First-principles data

Calculations on a neutral Br self-interstitial (Brᵢ) in InKBr₂ (P-3m1, no. 164) (36-atom host supercell, chemical potentials taken from the elemental phases) with PET-OMat-S (machine-learned potential) yield a formation energy of -0.45 eV.

Calculations on the (010) surface of SnSi3 (Fmm2) (14.4 Å film, hydrogen-capped) with PET-MAD-S 1.6 (machine-learned potential) yield a surface energy relative to the bulk and H2 molecules of 0.387 J/m².

Calculations on an ordered Ge₀.₅Sn₀.₅O₂(001) slab (P2₁/c, no. 14) (7.7-Å-thick slab) with HSE06@PBE yield an electron affinity of 5.83 eV.

With DFT-LDA, we obtain for a Hg atom occupying a Ga lattice site (HgGa) in ordered Ga₀.₅Al₀.₅BN₂ (P3m1, no. 156) (site fraction 1/4) (remark: doubtful) a net spin moment of the cell of 0.002 μB and a largest spin moment on one atom of 0.000 μB.

With PBE+D3(BJ), we obtain for ordered Ca₀.₅Sr₀.₅F₂ (R-3m, no. 166) a volume of 15.1 Å³ per atom.

With DFT (PBEsol), we obtain for a substitutional Mg atom (MgCd) in hcp cadmium metal (P6₃/mmc, no. 194) (+2% (0001) epitaxial strain, dopant fraction 1/36) (remark: doubtful: it includes the strain energy of another functional's geometry) a substitution energy of -0.22 eV.

Calculations on a Zn atom occupying an In lattice site (ZnIn) in InBP₂ (P3m1, no. 156) (site fraction 1/9) with DFT-LDA (remark: doubtful: the average over energy may be far from the value at the Fermi level itself, and can even change the other way) yield a density of states within about 0.4 eV of the Fermi level of 0.128 states/eV per atom.

With DFT (PBE), we obtain for GaAlS3 (R3c) a hole mass (harmonic mean over directions) of 0.632 m_e.

With SevenNet-0+D3(BJ) (machine-learned potential), we obtain for ZrOS (P213) a volume of 15.6 Å³ per atom. Experiment gives ZrOS (P213) a volume of 15.40 Å³/atom (diffraction).

With DFT (PBEsol), we obtain for L11 NiCu (R-3m) a mean Fermi velocity of 3.627 10⁵ m/s.

Calculations on a NiAs-type CuSn(10-10) slab (P6₃/mmc, no. 194) (10.7-Å-thick slab) with PET-OMat-S (machine-learned potential) yield a surface energy of 0.69 J/m².

Calculations on a Sc₂Y₂Si₃(11-20) slab (P-6m2, no. 187) (9.4-Å-thick slab) with DFT (PBEsol) yield a density of states within about 0.2 eV of the Fermi level of 0.757 states/eV per atom.

With DFT (PBE), we obtain for the (010) surface of TiIrSi2 (Pmc21) (14.0 Å film) a density of states within about 0.2 eV of the Fermi level of 0.642 states/eV per atom.

Calculations on NiPdSi₂ (Pmm2, no. 25) with SCAN yield a density of states within about 0.4 eV of the Fermi level of 0.278 states/eV per atom.

Calculations on a neutral missing C atom (VC) in Hf₄C₃N (Pm-3m, no. 221) (32-atom host supercell, chemical potentials taken from the elemental phases) with MACE-MPA-0 (machine-learned potential) yield a formation energy of 1.96 eV.

Calculations on CaSiGe (P3m1, no. 156) with DFT (PBE) yield a density of 3.429 g/cm³, a mean distance to the nearest neighbour of 2.669 Å, a mean distance from Ge to its 3 nearest neighbours of 2.490 Å and a mean distance from Si to its 3 nearest neighbours of 2.490 Å.